DFT results

LDA gives In2NiSn (space group Fm-3m) a volume of 20.1 Å³/atom.
PBEsol gives PdAu (space group R-3m) (+1% isotropic strain within the (0001) plane) a volume of 16.1 Å³/atom.
Experimentally, unstrained Zr2Fe (I4/mcm) has a volume of 19.01 Å³/atom (diffraction). PBEsol predicts that CuAl2-type Zr2Fe (uniaxial strain ∥ [100]: +1.5%) has a volume of 18.0 Å³/atom.
Measurements on NaBr (Fm-3m) find a volume of 26.64 Å³/atom (diffraction). MACE-MPA-0 (machine-learned potential) predicts that rock-salt sodium bromide (space group Fm-3m) has a volume of 27.6 Å³/atom.
In experiments on unstrained Ir (Fm-3m), the volume is 14.15 Å³/atom (diffraction). LDA gives face-centered cubic iridium (+1.5% isotropic strain within the (111) plane) a volume of 14.3 Å³/atom.
PBE gives ordered Ga0.75Al0.25P0.5As0.5 (space group R3m) a volume of 22.2 Å³/atom.
CHGNet 0.3.0 (machine-learned potential) gives ZnB2CSi (space group Pmn2_1) (uniaxial strain ∥ [100]: +1.2%) (remark: doubtful: it relaxed to a cell whose proportions differ from the given one's by over 8%) a volume of 13.1 Å³/atom.
r2SCAN gives Ga6AsSb5 (space group Cm) (-0.5% biaxial strain in the (001) plane) a volume of 27.6 Å³/atom.
Experimentally, Au3In (Pmmn) has a volume of 17.98 Å³/atom (diffraction). PBEsol predicts that epsilon-Au3In has a volume of 17.9 Å³/atom.
Experiment gives Hf2Au (I4/mmm) a volume of 20.19 Å³/atom (diffraction). r2SCAN gives Hf2Au (space group I4/mmm) a volume of 20.2 Å³/atom.
PBEsol gives ordered Sc0.5In0.5N (space group R-3m) (uniaxial strain ∥ [0001]: -2.25%) a volume of 11.7 Å³/atom.
Experiment gives MnGeO3 (Pbca) at ambient pressure a volume of 12.07 Å³/atom (diffraction). r2SCAN predicts that manganese metagermanate ilmenite (pressurized to 10 GPa) has a volume of 9.9 Å³/atom.